Calculated properties

compound; symmetry; system; functional; remark; CBM depth below vacuum [eV]; experiment
(112̄0)-oriented Zn₂BeSSe₂ surface; P3m1; 7.6 Å thick layer; PBEsol+D3(BJ); -; 3.42; -
(001)-oriented anhydrite-type NaO₄Cl surface; -; 10.7 Å thick layer; PW91; -; 1.64; -
3R-molybdenum disulfide; -; two-dimensional structure, 3-layer; LDA; doubtful; 4.42; MoS2 (P63/mmc): electron affinity = 4 eV
(112̄0)-oriented 2H-aluminum phosphide surface; -; 15.5 Å thick layer; PBE0@PBE; -; 3.22; -
β-InSe; P63/mmc; sheet, 1 layer; r²SCAN+D3(BJ)-ATM+SOC; -; 4.20; InSe (layered, R3m): electron affinity = 4.45 eV (few layers)
(101̄0)-oriented wurtzite indium arsenide surface; -; 7.5 Å thick layer; HSE06; -; 3.92; InAs (F-43m): electron affinity = 4.9 eV (300 K)
(112̄0)-oriented AlGaNP surface; R3m; 7.1 Å thick layer; HSEsol; -; 4.18; -
(100)-oriented ScInO₃ surface; C2/m; 11.5 Å thick layer; PBEsol; -; 4.16; -